r2SCAN gives the (221) orthorhombic Pt5Mn3 surface (space group Cmmm, no. 65) a surface energy of 1.78 J/m².

r²SCAN+rVV10 gives the (212) orthorhombic CdBaSe2 surface (space group Pnma, no. 62) an ionization energy of 4.76 eV.

r2SCAN gives the (010) orthorhombic Mo7Ga16SeO48 surface (space group Fmmm, no. 69) a surface energy of 0.78 J/m².

r2SCAN gives the (001) surface of Sr3Ni7N4 (space group Immm) a work function of 2.61 eV.

r²SCAN+U gives SrV10O15 (space group Cmce) a free energy of adsorbed OH of -1.61 eV, an overpotential of oxygen evolution of 1.89 V, a free energy of the step from OH to O of 0.29 eV and a distance from 1.6 eV of the free energy of the step from OH to O of 1.31 eV.

r2SCAN predicts that the (201) orthorhombic Sc4AsTe3 surface (space group Cmmm, no. 65) has a surface energy of 0.43 J/m².

a search for hops corrected in HSE06 (with a learned potential, which alone relaxed some or all structures) predicts that LiNbO3-type ZnTiO3 (space group R3c) has a migration barrier for interstitial H in all three directions, by HSE06 of 0.648 eV.

r2SCAN predicts that the (221) L12 Al3Lu surface (space group Pm-3m, no. 221) has a surface energy of 1.41 J/m².

r²SCAN+rVV10 predicts that L12-ordered Pt3Co has a magnetic moment of 0.77 μB per atom. In the lab, it shows a saturation moment per atom of 0.61 μB.

r2SCAN predicts that FeAg (space group P4/mmm) has a shear modulus of 48 GPa and a Young's modulus of 128 GPa.

r²SCAN+rVV10 predicts that the (100) monoclinic Hf4O surface (space group P2/m, no. 10) has a surface energy of 2.22 J/m².

r2SCAN gives α-W2LuKO8 a formation energy of -2.76 eV per atom.